Simulation summary

Hf<sub>2</sub>N<sub>2</sub>Se (Immm) by HSE06 -> formation energy per atom -1.8 eV atom⁻¹
CrCu2 (I4/mmm), on the lattice of CrAu2 by rev-vdW-DF2 -> theoretical VBM–CBM gap 0.0 eV
barium hexafluorostannate (Fm-3m) by B3LYP -> theoretical minimum direct energy gap 8.284 eV
Ca<sub>4</sub>RhAl<sub>3</sub> (Pmm2) by r2SCAN -> density 2.669 g cm⁻³, average nearest-neighbor distance 2.838 Å, a-axis lattice constant 4.331 Å, cell length b 4.368 Å, lattice parameter c 11.32 Å, average Al-site bond length (2 nearest neighbors) 2.574 Å
C11b niobium disilicide, +4.5% shear, axes [100] and [001] by CHGNet 0.3.0 (machine-learned potential) -> strain energy E<sub>s</sub> -4.073 meV/atom, tangential stress -0.359 GPa
BiSbOTe<sub>2</sub> (Cmc2<sub>1</sub>) by PBEsol -> formation energy per atom -0.4 eV atom⁻¹
LaY4 (R-3m) by PET-OMat-S (machine-learned potential) -> formation energy per atom 0.0 eV atom⁻¹
Ir3RuO8 (Immm), +3% uniaxial strain along [100] by PET-MAD-S 1.6 (machine-learned potential) -> volume per atom 11 Å³ per atom
MoW3S7Te (P3m1) by HISS -> theoretical VBM–CBM gap 0.7 eV
Pd4CoCu3O8 (R-3m) by CHGNet 0.3.0 (machine-learned potential) -> volume per atom 11 Å³ per atom
gold triiodide (P2<sub>1</sub>/c) by rev-vdW-DF2 -> formation energy per atom -0.3 eV atom⁻¹
TiSnPtS<sub>6</sub> (R3), (0001)-plane biaxial strain: +2%, cell clamped out of plane by r²SCAN+D3(BJ) -> conduction-band effective mass 1.23 m_e
Ge<sub>5</sub>Se<sub>7</sub> (C2/m) by r2SCAN -> volume per atom 24 Å³ per atom
Sr2Sc2O5 (P4/mmm), -2.25% biaxial strain in the (100) plane, other dimensions held by rigid-ion Morse (force field) -> strain energy E<sub>s</sub> 12.40 meV/atom, mean in-plane stress σ<sub>∥</sub> (positive = tensile) -6.363 GPa
Hf<sub>2</sub>CN (C2/m), under an applied pressure of 1.5 GPa by r2SCAN -> distance from carbon to the furthest atom in its first coordination sphere 2.293 Å, relative volume change -0.548 %
ruthenium by OFR2 -> volume per atom 13 Å³ per atom; vs experiment: volume = 13.55 Å³/atom (diffraction)